[HSE06@PBE] stishovite (SiO2) [P42/mnm], (100) surface, 4.2 Å film: electron affinity = 3.76 eV; vs measured: SiO2 (amorphous): electron affinity 0.9 eV (298 K)
[PBE] beta-Si3N4 [P63/m], B substituting for Si, 1 in 12 (remark: doubtful: it includes the strain energy of another functional's geometry): substitution energy = 2.16 eV
[MACE-MPA-0 (machine-learned potential)] ordered Sn₀.₅Si₀.₅O₂ [P4̄2₁m], (1 0 0) face, 4.5 Å thick: surface energy = 0.33 J/m2
[PBE] BaTiO3 [Pm], neutral Ba vacancy, 30-atom cell (remark: doubtful: the moment doesn't fit the electron count, so bands are partly filled on this k-mesh): computed widest gap near the Fermi level = 1.955 eV, computed gap between filled and empty levels = 0.000 eV; vs measured: undoped BaTiO3 (perovskite, P4mm): band gap 3.3 eV (approximate)
[r²SCAN] PtCo₂Fe₃ [P4/mmm], (1 1 0) face, 5.9 Å thick: net magnetic moment = 2.21 μB/atom
[r²SCAN] Hf4TiC5 [C2/m], Mn substituting for Hf (site 2 of 2), 1 in 12 (remark: doubtful): density of states within about 0.4 eV of the Fermi level = 0.134 states/eV per atom, net spin moment of the cell = 2.731 μB, largest spin moment on one atom = 2.806 μB
[HSE06@PBE] InTlS₂-II, (112̄0) face, 3.8 Å thick: electron affinity = 3.86 eV
[PBEsol] Ca3SiO [Pm-3m] (remark: doubtful): longitudinal speed of sound in a polycrystal = 7.264 km/s, transverse speed of sound in a polycrystal = 4.543 km/s, elastic Debye temperature = 546.3 K
[LDA] ordered Sc₀.₅Al₀.₅N [P3m1], (112̄0) face, 10.0 Å thick: computed band gap = 2.26 eV
[PBEsol] Sn₂CuAg₅ [Pm], In atom occupying a Sn lattice site (In_Sn) (site 2 of 2), site fraction 1/8: lattice constant a = 5.022 Å, lattice constant b = 4.674 Å, lattice constant c = 5.941 Å, mean distance from the doped site to its 12 nearest neighbours = 2.906 Å, change in volume per atom = -0.315 %
[r²SCAN] Mo₂W [I4/mmm], (1 1 0) face, 8.9 Å thick: mean distance to the nearest neighbour = 2.662 Å, distance between the film's outermost nuclei = 6.575 Å, shortest distance between two atoms = 2.651 Å
[optB88-vdW] BAs [P6₃/mmc], freestanding sheet, 4-layer stack: computed smallest direct gap = 0.191 eV; vs measured: bulk BAs (F-43m): smallest direct gap 4.12 eV (298 K, ellipsometry)
[r2SCAN+D3(BJ)] W2SSe3 [P3m1], Bi substituting for W (next to 3 S and 3 Se), 1 in 8: lattice constant a = 3.373 Å, lattice constant c = 12.75 Å, mean distance from the doped site to its 6 nearest neighbours = 2.693 Å, change in volume per atom = 5.463 %
[PBE] Ta₃HfC₄ [Pm3̄m], N atom occupying a C lattice site (N_C) (next to 2 Hf and 4 Ta), site fraction 1/16: density of states within about 0.4 eV of the Fermi level = 0.317 states/eV per atom
[SevenNet-0+D3(BJ) (machine-learned potential)] Ti2Si2N4SO [Cm]: bulk modulus = 96 GPa
[PBEsol] GeSb₂Te₄ [R3̄m], neutral vacant Te site (Va_Te) (next to 3 Ge and 3 Te), supercell of 28 atoms: density of states within about 0.4 eV of the Fermi level = 0.525 states/eV per atom
[MACE-MPA-0 (machine-learned potential)] Sn₂PbCa [P2/m], neutral vacant Sn site (Va_Sn) (site 1 of 4), relative to the pure elements, supercell of 24 atoms: formation energy = 0.67 eV
[PBE+D3(BJ)] ordered Sb₂Se₁.₂₅S₁.₇₅ [Pm]: mean distance from Se to its nearest neighbour = 2.709 Å, mean distance from S to its nearest neighbour = 2.535 Å
[PW91] Nb [Im3̄m], (3 1 1) face, 4.0 Å thick: work function = 3.91 eV; vs measured: work function 4.29 eV ((311) face)
[PBE] ordered Si₁.₅Ge₁.₅N₄ [C2]: volume = 10.6 Å³/atom
[PW91] Pb₃SnCo₄Nb₄ [P4̄3m] (remark: doubtful): hole mass (harmonic mean over directions) = 1.259 m_e
[PBE0] ordered CdS₀.₈₇₅Se₀.₁₂₅ [Cmmm]: computed widest gap near the Fermi level = 1.565 eV, computed gap between filled and empty levels = 1.565 eV
[PBEsol] TiAuCu2 [P4/mmm], (110) surface, 8.9 Å film: surface energy = 1.49 J/m2
[PBE] VAlC₂ [P3m1]: lattice constant a = 3.379 Å, lattice constant c = 9.224 Å, density = 3.711 g/cm³, mean distance to the nearest neighbour = 1.939 Å, shortest distance between two atoms = 1.843 Å